DFT results

Compound	Space group	System	Functional	Remark	Result	experiment
CrPt9Ag2	P4/mmm	no spin	DFT (r2SCAN)	-	N(E) within ~0.4 eV of EF 1.118 states/eV per atom; energy difference ΔE relative to the ferromagnetically initialised solution 1126 meV per Cr atom	-
LuWF6	Fm-3m	on the lattice of ScWF6	DFT (r2SCAN)	-	N(E) within ~0.2 eV of EF 1.590 states/eV per atom; elastic stiffness c11 357.6 GPa; elastic stiffness c12 38.80 GPa; elastic stiffness c44 -23.19 GPa	-
orthorhombic MoO₁₂W₃	#25	-	SevenNet-l3i5 (machine-learned potential)	-	frequency of the lowest Γ-point optical mode (negative values denote imaginary frequencies) -60.90 cm⁻¹	-
rhombohedral SSn₅Te₄	#160	-	DFT (r2SCAN)	doubtful	directionally averaged hole effective mass (harmonic mean) 0.099 m_0	-
CdMg2ZnS4	P3m1	P3m1 order with 10% unlike pairs	DFT-PBEsol	-	average volume per atom 22.2 Å3/atom	-
cubic CrIr₇	#225	+3% (111) biaxial strain, out-of-plane dimension fixed	hybrid DFT (HSE06)	-	calculated Eg 0.00 eV	-
trigonal HfPtS₃Te	#156	-	r2SCAN+rVV10	-	calculated density 7.215 g cm⁻³; average nearest-neighbor distance ⟨dNN⟩ 2.530 angstrom; unit cell dimension a 3.696 angstrom; c lattice constant 11.62 angstrom; mean distance between the hafnium site and the 6 closest atoms 2.554 angstrom	-
tetragonal Ni₃PdPt₄	#139	-	EAM (force field)	without LO-TO splitting	highest optical phonon frequency at Γ 238 cm⁻¹	-
HgMnBr6	C2/m	-	LAK	-	total magnetic moment per atom 0.38 μ_B/atom	-
trigonal Al₆CoNb₄Pt	#164	(0001) biaxial strain, ε = -1.6%	MACE-MPA-0 (machine-learned potential)	-	strain energy Es 7.927 meV atom⁻¹; mean in-plane stress σ∥ (positive = tensile) -5.276 GPa	-
triclinic HPRb	#1	-	RS-DDH	-	calculated Eg 3.75 eV	-
monoclinic K₄Se₄Th	#12	-	SevenNet-l3i5+D3(BJ) (machine-learned potential)	-	enthalpy of formation -1.46 eV atom⁻¹	-
tetragonal Al₅CuNiPt	#99	-	OFR2	doubtful: it includes the strain energy of another functional's geometry	enthalpy of formation -0.44 eV atom⁻¹	-
orthorhombic AlGa₂Te₄	#39	-	WC	-	N(E) within ~0.4 eV of EF 0.248 states/eV per atom	-
tetragonal Al₆Ga₄HfTi	#121	-	r2SCAN+D3(BJ)-ATM	-	enthalpy of formation -0.23 eV atom⁻¹	-
monoclinic C₄H₆N₆O₃	#15	(001) biaxial strain, ε = +2.4%	EV93	-	calculated Eg (direct) 2.465 eV	-
hexagonal Fe₃GeSn₂	#191	ferromagnetic alignment	DFT (r2SCAN)	doubtful	spin polarization near the Fermi level 6.41 %	-
orthorhombic CuHfLiS₄Zn	#16	uniaxial [010] strain of -2%	AM05	-	calculated Eg (direct) 1.462 eV	-
trigonal MgSe₃Sr₂	#164	-	MS2	-	average volume per atom 27.0 Å3/atom	-
rhombohedral As₂Ga₃InSb₂	#160	under 8 GPa	DFT (r2SCAN)	-	average volume per atom 24.5 Å3/atom	-
monoclinic Au₆CrPd₂	#12	-	DFT-PBEsol	-	calculated Eg 0.00 eV	-
cubic PbPtTi	#216	using the HfPtPb cell parameters	hybrid DFT (HSE06)	doubtful: two programs disagree under PBEsol	calculated Eg (direct) 1.874 eV	-
tetragonal B₂Co₃	#127	under 6 GPa	PET-OMat-S (machine-learned potential)	-	average volume per atom 8.1 Å3/atom	-
trigonal CdPbSe₂	#156	-	DFT-PBEsol	-	enthalpy of formation -0.42 eV atom⁻¹	-
bcc metallic silver	-	uniaxial [001] strain of +2.4%	r2SCAN+D3(BJ)	-	average volume per atom 16.9 Å3/atom	unstrained Ag (Fm-3m): volume 17.05 Å³/atom (293 K, diffraction)
LaNiO2	P4/mmm	+2.4% uniaxial strain along [001], other dimensions held	optPBE-vdW	-	N(E) within ~0.2 eV of EF 0.322 states/eV per atom; mean Fermi velocity ⟨vF⟩ 4.630 10⁵ m/s; spin polarization near the Fermi level -14.31 %; maximum spin magnetic moment on a single atom 0.154 μ_B	-
monoclinic CdHgTe₈Zn₆	#8	+3% strain along [010], no Poisson relaxation	DFT (r2SCAN)	-	electron band mass 0.09 m_0	-
hexagonal CuNiSr₂	#194	-	hybrid DFT (HSE06)	-	enthalpy of formation -0.04 eV atom⁻¹	-
hexagonal CuNiPdSi₃Y₃	#174	-	SevenNet-0 (machine-learned potential)	-	frequency of the lowest Γ-point optical mode (negative values denote imaginary frequencies) 66.00 cm⁻¹	-
rhombohedral B₄CCl₆O	#160	-	rVV10	-	average volume per atom 20.8 Å3/atom	volume 22.69 Å³/atom (292 K, diffraction)
rhombohedral BiHf₂KO₆	#146	-	DFT-PBEsol	doubtful: two programs disagree under PBEsol	Poisson's ratio (Hill) 0.245; polycrystalline longitudinal elastic wave velocity vl 5.133 km/s	-
monoclinic Co₃Ni₄RuSi₄	#9	-	hybrid DFT (HSE06)	doubtful: it includes the strain energy of another functional's geometry	energy relative to the ordered Pm structure 197.8 meV atom⁻¹	-